First-principles data

When hexagonal graphite (C) ((0001) in-plane biaxial strain of -1.6%) is calculated with DFT-LDA, the strain energy Es is 19.71 meV per atom and the average in-plane normal stress (+ tensile, − compressive) is -22.63 GPa.
When a sheet of MgI2 is calculated with HSE, the calculated E_gap is 4.85 eV.
In the lab, Ge1 O2 (P42/mnm) shows a volume of 9.22 Å³/atom (diffraction). When Ge1 O2 (Pccn) is calculated with GGA-PBEsol, the volume per atom is 16.4 Å3/atom.
When Co2 Si2 Zr1 (I4/mmm) is calculated with DFT-LDA (remark: without LO-TO splitting), the highest phonon wavenumber at q = 0 (without LO–TO splitting) is 521 cm-1.